{"formula": "ordered CsMg₀.₅Cd₀.₅Sb₀.₇₅As₀.₂₅", "sg": "Fmm2", "xc": "mBJ", "directional harmonic mean hole mass ⟨1/mh*⟩⁻¹ [m_0]": 0.538}
{"formula": "CdSnO₂", "sg": "Pmm2", "xc": "r2SCAN+D3(BJ)", "directional harmonic mean hole mass ⟨1/mh*⟩⁻¹ [m_0]": 0.312}
{"formula": "C₁₅H₁₀O₂", "sg": "P1̄", "xc": "rVV10", "directional harmonic mean hole mass ⟨1/mh*⟩⁻¹ [m_0]": 2.261}
{"formula": "ordered Ba₀.₇₅Ca₀.₂₅Te", "sg": "P4/mmm", "xc": "DFT (PBEsol)", "directional harmonic mean hole mass ⟨1/mh*⟩⁻¹ [m_0]": 0.359, "GH [GPa]": 18.70, "Young's modulus E in the Hill approximation [GPa]": 47.31, "elastic stiffness constant C11 [GPa]": 57.02, "elastic stiffness constant C12 [GPa]": 33.36}
{"formula": "Ca₂Cu₂ZnO₂S₂", "sg": "I4/mmm", "case": "ε_biax = -1.5% in the (100) plane", "xc": "r2SCAN meta-GGA", "directional harmonic mean hole mass ⟨1/mh*⟩⁻¹ [m_0]": 0.704, "strain energy per atom [meV atom⁻¹]": 3.750, "average in-plane stress (tensile positive) [GPa]": -2.652}
{"formula": "Cd₂InSbO₆", "sg": "R3", "xc": "DFT (PBEsol)", "directional harmonic mean hole mass ⟨1/mh*⟩⁻¹ [m_0]": 2.271}
{"formula": "CdS", "sg": "R3m", "xc": "DFT (PBEsol)", "directional harmonic mean hole mass ⟨1/mh*⟩⁻¹ [m_0]": 0.319, "observed": "CdS (P63mc): hole mass 0.8 m_e (density-of-states)"}
{"formula": "CaGeSe₂O₈", "sg": "R3̄m", "case": "cell parameters taken from CaGeS₂O₈", "xc": "r2SCAN meta-GGA", "directional harmonic mean hole mass ⟨1/mh*⟩⁻¹ [m_0]": 1.705}
{"formula": "Cu3NO3Se", "sg": "R3c", "xc": "HLE17", "directional harmonic mean hole mass ⟨1/mh*⟩⁻¹ [m_0]": 2.883}
{"formula": "Rb₃VTe₄", "sg": "I4̄3m", "xc": "r2SCAN+D3(BJ)-ATM", "directional harmonic mean hole mass ⟨1/mh*⟩⁻¹ [m_0]": 0.782}
{"formula": "Ba₃ZnAs₂O", "sg": "P4/mmm", "case": "at 1 GPa", "xc": "DFT-LDA", "directional harmonic mean hole mass ⟨1/mh*⟩⁻¹ [m_0]": 0.247}
{"formula": "AcInOSe₂", "sg": "P4/nmm", "xc": "DFT (PBEsol)", "directional harmonic mean hole mass ⟨1/mh*⟩⁻¹ [m_0]": 0.401}
{"formula": "Ba₄SnF₁₀", "sg": "I4/m", "xc": "r2SCAN meta-GGA", "remark": "doubtful", "directional harmonic mean hole mass ⟨1/mh*⟩⁻¹ [m_0]": 5.553}
{"formula": "NaFeO₃", "sg": "R3̄", "xc": "r2SCAN meta-GGA", "remark": "doubtful", "directional harmonic mean hole mass ⟨1/mh*⟩⁻¹ [m_0]": 3.022}
{"formula": "LaTaN₂O", "sg": "P4mm", "xc": "HSE06 hybrid DFT", "remark": "doubtful", "directional harmonic mean hole mass ⟨1/mh*⟩⁻¹ [m_0]": 0.902}
{"formula": "SrMg3PbN4", "sg": "Cm", "case": "+1.5% uniaxial strain along [001]", "xc": "DFT (PBEsol)", "remark": "doubtful", "directional harmonic mean hole mass ⟨1/mh*⟩⁻¹ [m_0]": 0.430}
{"formula": "C₂₀H₈N₂S₄", "sg": "P2₁", "case": "at 1.5 GPa", "xc": "HSE12", "remark": "doubtful", "directional harmonic mean hole mass ⟨1/mh*⟩⁻¹ [m_0]": 5.802}
{"formula": "Ba₂ZrO₂Se₂", "sg": "I4/mmm", "xc": "DFT (PBEsol)", "directional harmonic mean hole mass ⟨1/mh*⟩⁻¹ [m_0]": 0.389, "GH [GPa]": 42.63, "Young's modulus E in the Hill approximation [GPa]": 107.0, "elastic stiffness constant C11 [GPa]": 163.4, "elastic stiffness constant C12 [GPa]": 86.84}
{"formula": "ordered PbSe₀.₇₅Te₀.₂₅", "sg": "P4mm", "xc": "rev-vdW-DF2", "remark": "doubtful: the gap is so narrow that the bands may be inverted", "directional harmonic mean hole mass ⟨1/mh*⟩⁻¹ [m_0]": 0.212}
{"formula": "Cd₂Mg₄S₅Se", "sg": "P3m1", "case": "shear strain of +4.5% between the [112̄0] and [0001] directions", "xc": "MS0", "directional harmonic mean hole mass ⟨1/mh*⟩⁻¹ [m_0]": 0.499}
{"formula": "Cu₂ScAlSe₄", "sg": "I4̄2m", "xc": "mBJ", "remark": "doubtful", "directional harmonic mean hole mass ⟨1/mh*⟩⁻¹ [m_0]": 1.331}
{"formula": "Cu₂ZnSiS₂Te₂", "sg": "C2", "xc": "DFT (PBEsol)", "directional harmonic mean hole mass ⟨1/mh*⟩⁻¹ [m_0]": 0.319, "median photon energy hν for optical transitions [eV]": 3.911}
{"formula": "Rb₂BaCd₂S₄", "sg": "C2/m", "xc": "PBEsol+D3(BJ)", "remark": "doubtful", "directional harmonic mean hole mass ⟨1/mh*⟩⁻¹ [m_0]": 1.336}
{"formula": "tetragonal CsPbBr₃", "case": "-1% strain applied along the [001] axis", "xc": "DFT-LDA", "directional harmonic mean hole mass ⟨1/mh*⟩⁻¹ [m_0]": 0.218, "observed": "unstrained CsPbBr3 (Pnma): hole mass 0.24 m_e (single crystal, angle-resolved photoelectron spectroscopy)"}